Calculated properties

Ru2CoAl3 (space group P4/mmm, No. 123) / HISS / calculated VBM–CBM gap 0.00 eV
ordered Si0.5Ge0.25Sn0.25 (space group R3m, No. 160), +1.6% equibiaxial strain in (0001) / PBEsol / volume 24.5 Å³ per atom
Ca2ZnY (space group P4mm, No. 99) / mBEEF / E_f -0.13 eV atom⁻¹
gallium monoxide (GaO) (space group Immm, No. 71), pressure: 8 GPa / GFN1-xTB (tight binding) (remark: doubtful: it relaxed to a cell whose proportions differ from the given one's by over 8%) / volume 13.3 Å³ per atom
Cs5AgCl4 (space group I4/mmm, No. 139), -1.6% [001] uniaxial strain / PBEsol / volume 42.1 Å³ per atom
InAl2PAs2 (space group I-4m2, No. 119), -2% [110] uniaxial strain / r2SCAN / elastic strain energy 2.165 meV per atom / uniaxial stress σ (positive in tension) -1.420 GPa
Ti2TaSn (space group P4/mmm, No. 123) / HSE06 / bulk modulus B 145 GPa
beryllium oxide (BeO) (space group F-43m, No. 216) / PBEsol / calculated minimum direct band gap 7.565 eV [measured: BeO (wurtzite, P63mc): band gap = 10.6 eV]
MgZn2O3 (space group Imm2, No. 44) / r2SCAN+D3(BJ)-ATM / E_f -2.05 eV atom⁻¹
ordered Mg0.5Cd0.25Zn0.25Se (space group P-4m2, No. 115) / r2SCAN / volume 26.0 Å³ per atom
V2CN (space group Amm2) / r2SCAN / volume 9.5 Å³ per atom
Hf2ZrS4Se2 (space group P3m1, No. 156) / SevenNet-l3i5+D3(BJ) (machine-learned potential) / elastic stiffness constant C44 15.09 GPa / Poisson's ratio (Voigt–Reuss–Hill average) 0.249
Cs3Au3P2 (space group R-3m, No. 166), [11-20] axis strained by +2.25%, remaining dimensions unchanged / MACE-MPA-0 (machine-learned potential) (remark: without LO-TO splitting) / maximum zone-center phonon frequency (no LO-TO splitting) 305 cm^-1
ordered Cd0.4Zn0.6S0.6Se0.4 (space group R3m, No. 160) / PBEsol / hole effective mass (harmonic mean over directions) 0.332 m_0 / Hill shear modulus 23.47 GPa / E_Hill 62.74 GPa / elastic stiffness constant C11 94.02 GPa / elastic stiffness constant C12 48.66 GPa
Zr3Cu4Ga2 (space group P-62m, No. 189) / r2SCAN / D(E) averaged from about 0.2 eV below to about 0.2 eV above EF 0.534 states/eV per atom
Pt9Al2In (space group P-3m1, No. 164) / SCAN+rVV10 / calculated VBM–CBM gap 0.00 eV
MgCu2WO6 (space group R3) / PET-OMat-S (machine-learned potential) (remark: without LO-TO splitting) / maximum zone-center phonon frequency (no LO-TO splitting) 766 cm^-1
SeTe2 (space group P1, No. 1) / LDA / calculated minimum direct band gap 0.561 eV
NiO2F2 (space group P-1, No. 2) / DD-r2SCANH / calculated minimum direct band gap 2.365 eV
ZrInZn2 (space group I-4m2) / WC / E_f -0.11 eV atom⁻¹
ordered In0.4Ga0.6As0.8Sb0.2 (space group R3m, No. 160), -2% equibiaxial strain in (0001) / PET-OMAD-S (machine-learned potential) / elastic strain energy 7.072 meV per atom / mean in-plane stress σ∥ (positive = tensile) -2.251 GPa
Hg2GeTe4 (space group I-42m, No. 121) / r2SCAN+D3(BJ)-ATM / volume 34.4 Å³ per atom
9R-ZnS (space group R3m) / HSE06 / calculated VBM–CBM gap 3.43 eV [measured: ZnS (sphalerite, F-43m): band gap = 3.6 eV (at Γ)]
Ta3Ti3CN2 (space group P3m1) / PBEsol / intrinsic resistivity at 300 K 86.5 μΩ-cm
ordered PdAl0.5Ga0.5 (space group P4/mmm, No. 123) / MACE-MPA-0 (machine-learned potential) / maximum phonon frequency at Γ (simulation cell) 258.7 cm^-1 / E_mix (ref. PdAl and PdGa, both Pm-3m) 3.791 meV per atom
Ca2MnO2Cl2 (space group I4/mmm, No. 139) / r2SCAN / net magnetic moment μ 0.70 Bohr magnetons per atom
Cr6Al2GaC3 (space group C2/m, No. 12) / r2SCAN (remark: doubtful) / volume 11.2 Å³ per atom
CdS (space group P63mc), at 10 GPa / HSE06 / volume 22.5 Å³ per atom [measured: CdS (F-43m) at ambient pressure: volume = 24.81 Å³/atom (diffraction)]
Ru3Ir (space group Pmm2, No. 25) / PET-OMat-S (machine-learned potential) / volume 13.9 Å³ per atom
CaCu (space group Cmcm, No. 63) / r2SCAN (remark: without LO-TO splitting) / maximum zone-center phonon frequency (no LO-TO splitting) 202 cm^-1
Ga3AlPBiAs2 (space group Pm, No. 6) / GFN1-xTB (tight binding) / Hill shear modulus 21.55 GPa / E_Hill 56.73 GPa / maximum phonon frequency at Γ (simulation cell) 317.2 cm^-1 / Poisson's ratio (Voigt–Reuss–Hill average) 0.317 / longitudinal wave velocity of the polycrystalline aggregate 4.018 km/s / shear sound speed (polycrystalline) 2.082 km/s
TiAl3-type TaPt3, using the VPt3 cell parameters / r2SCAN / D(E) averaged from about 0.2 eV below to about 0.2 eV above EF 0.345 states/eV per atom / mean carrier speed at the Fermi energy 5.898 10⁵ m/s